PbNbO3 (space group Pm-3m), on the lattice of BaNbO3 / PBEsol+DMFT / largest persistent d-electron local moment in the paramagnet 0.207 μ_B / largest instantaneous d-electron local moment 1.491 μ_B / quasiparticle mass enhancement 1.199
LN-type zinc metatitanate, +1.6% axial strain in the [1-100] direction / PET-MAD-S 1.6 (machine-learned potential) / strain-induced change in total energy 1.851 meV per atom / uniaxial stress σ (positive in tension) 3.477 GPa
SrHfPt2 (space group P4/mmm) / HISS / single-crystal elastic constant C13 58.24 GPa / single-crystal elastic constant C33 164.3 GPa / single-crystal elastic constant C44 30.69 GPa / Poisson's ratio from the Hill-averaged bulk and shear moduli 0.313 / longitudinal wave velocity of the polycrystalline aggregate 3.491 km s⁻¹ / transverse elastic wave velocity in the polycrystal 1.820 km s⁻¹
BeCdGe2P4 (space group I-4), on the lattice of BeCdSi2P4 / GLLB-SC / theoretical smallest valence-to-conduction band gap at the same k-point 1.973 eV
KLiSe (space group P-6m2), on the lattice of KLiS / GW (G0W0@HSE06) / theoretical smallest valence-to-conduction band gap at the same k-point 4.530 eV
Cu3K2CsAs2 (space group R-3m) / r²SCAN (remark: without LO-TO splitting) / ω_max(Γ) 289 1/cm
laitakarite (Bi4Se3) (space group R-3m), -4.5% uniaxial strain along [1-100], other dimensions held / r²SCAN+D3(BJ) / strain-induced change in total energy 16.19 meV per atom / uniaxial stress σ (positive in tension) -3.891 GPa
ordered Cd0.75Zn0.25Se (space group I-42m) / r²SCAN / theoretical band gap 1.18 eV
ordered GaAlTe2.5S0.5 (space group Cm) / r²SCAN+D3(BJ) / average distance between S and its 3 nearest neighbours 2.458 Å / average distance between Te and its 3 nearest neighbours 2.748 Å
CuPtMo6 (space group Pm-3) / PBEsol / mean atomic volume 14.8 A^3/atom
SnRh2Ba (space group R-3m) / r²SCAN+rVV10 / formation energy from the elements -0.48 eV per atom
LiGeP (space group R3m) / r²SCAN+rVV10 / hole conductivity effective mass (directional harmonic mean) 0.456 m0
AlNi2Pt (space group I-4m2) / HSE06 (remark: doubtful; without LO-TO splitting) / ω_max(Γ) 305 1/cm
GeSiC (space group P3m1), at 6 GPa / PET-OMat-S (machine-learned potential) / lowest optical phonon frequency at Γ (imaginary shown as negative) 115.8 1/cm
Mg5TeSe4 (space group Immm) / HSE06 / theoretical band gap 1.65 eV
ordered AlP0.25As0.25Sb0.5 (space group Amm2), lattice fixed to that of Ga4PAsSb2 / PBEsol / theoretical band gap 0.57 eV
Be2C3 (space group Pnnm) / MACE-MPA-0+D3(BJ) (machine-learned potential) (remark: doubtful: it relaxed to a cell whose proportions differ from the given one's by over 8%) / Hill shear modulus 86.39 GPa / Hill-averaged Young's modulus 220.4 GPa / Poisson's ratio from the Hill-averaged bulk and shear moduli 0.276 / longitudinal wave velocity of the polycrystalline aggregate 11.13 km s⁻¹ / transverse elastic wave velocity in the polycrystal 6.193 km s⁻¹ / Debye temperature from elastic constants 1028 K
Cd3CaO4 (space group Pm-3m) / LDA (remark: without LO-TO splitting) / ω_max(Γ) 419 1/cm
Zr4Sn3HfN2 (space group Fmmm) / LDA / theoretical band gap 0.00 eV
211 MAX phase vanadium aluminum carbide, -0.5% (10-10) biaxial strain / PBEsol / DOS within ~0.2 eV of E_F 0.545 states/eV per atom / strain-induced change in total energy 0.768 meV per atom / ⟨σ_∥⟩ (tension positive) -2.062 GPa
OsRbCsO4 (space group I-4) / HSE06 / single-crystal elastic constant C33 18.20 GPa / single-crystal elastic constant C44 2.21 GPa / Poisson's ratio from the Hill-averaged bulk and shear moduli 0.388 / longitudinal wave velocity of the polycrystalline aggregate 2.177 km s⁻¹ / transverse elastic wave velocity in the polycrystal 0.931 km s⁻¹ / Debye temperature from elastic constants 103.4 K
InNa3I2Cl4 (space group P-1), +3% (001) biaxial strain / DD-r²SCANH / theoretical band gap 4.69 eV
Cd3TeS2 (space group C2) / r²SCAN / lowest optical phonon frequency at Γ (imaginary shown as negative) 21.96 1/cm
Ba3FeBi2O9 (space group P-3m1), +2.25% shear strain between [11-20] and [1-100] / r²SCAN+rVV10 / total magnetic moment per atom 0.30 Bohr magnetons per atom
La2PdIrGa4 (space group Amm2) / HSE06 / theoretical band gap 0.00 eV
Zn2MgSrGe2 (space group P-3m1) / r²SCAN / theoretical band gap 0.00 eV
Mg4AuAl (space group I422) / BEEF-vdW / formation energy from the elements -0.21 eV per atom
SiH3I (space group Pmn21), at 3 GPa / HSE06+BSE / index of refraction at 589 nm (excitons included) 2.228
HgTe (space group F-43m), +2% uniaxial strain along [111] / SG4 / mean atomic volume 34.9 A^3/atom [experiment: unstrained HgTe (F-43m): volume = 33.50 Å³/atom (diffraction)]
CaSiTeO6 (space group P-6c2), +1.5% axial strain in the [0001] direction / PBEsol / mean atomic volume 12.1 A^3/atom
ordered Hg0.5Zn0.5S0.25Te0.75 (space group Pm) / r²SCAN / a 7.516 Å / length of lattice vector b 4.348 Å / cell parameter along the c axis 7.635 Å / volumetric mass density 6.665 g/cm3 / avg. NN distance r_NN 2.588 Å / lattice parameter β (conventional cell) 109.0 deg
Heusler GaCu2Sc (space group Fm-3m) / HISS / theoretical band gap 0.00 eV